{"formula": "copper bismuthate", "sg": "I4/mmm", "xc": "r2SCAN+D3(BJ)", "remark": "doubtful", "density of states N(E) averaged over approximately EF ± 0.2 eV [states/eV per atom]": 0.141}
{"formula": "PbCdSiTe4", "sg": "R3m", "xc": "SevenNet-l3i5 (machine-learned potential)", "formation energy per atom [eV per atom]": -0.11}
{"formula": "titanium monophosphide", "sg": "Fm-3m", "xc": "DFT (PBEsol)", "elastic stiffness constant C44 [GPa]": 58.23, "Poisson's ratio from the Hill-averaged bulk and shear moduli": 0.250, "longitudinal sound speed in the polycrystalline material [km/s]": 7.804, "polycrystalline shear wave velocity [km/s]": 4.504, "θD from the mean sound velocity [K]": 603.8}
{"formula": "hexagonal-diamond Ge", "sg": "P63/mmc", "case": "-0.8% biaxial strain in the (10-10) plane", "expt.": "unstrained Ge (4-layer polytype, P63/mmc): highest zone-centre phonon = 299 cm⁻¹ (powder, Raman)", "xc": "optB86b-vdW", "remark": "doubtful: the k-mesh, or the interpolation on it, may be too coarse; without LO-TO splitting", "highest optical phonon frequency at Γ [cm⁻¹]": 282}
{"formula": "Hf2Sn2PtS10", "sg": "P3m1", "case": "lattice fixed to that of Hf2Sn2PtSe10", "xc": "DFT-LDA", "calculated smallest direct gap [eV]": 1.096}
{"formula": "Nb7Co6", "sg": "R-3m", "case": "+2% biaxial strain in the (0001) plane", "xc": "DFT (PBE)", "density of states N(E) averaged over approximately EF ± 0.4 eV [states/eV per atom]": 1.127, "strain energy Es [meV per atom]": 11.63, "avg. in-plane stress (+ = tension) [GPa]": 6.824}
{"formula": "HfPtSi4", "sg": "Amm2", "case": "at p = 4 GPa", "xc": "r2SCAN+rVV10", "density of states N(E) averaged over approximately EF ± 0.2 eV [states/eV per atom]": 0.405}
{"formula": "Si3C2Ge", "sg": "P3m1", "xc": "r2SCAN+rVV10", "remark": "doubtful: it includes the strain energy of another functional's geometry", "formation energy per atom [eV per atom]": 0.14}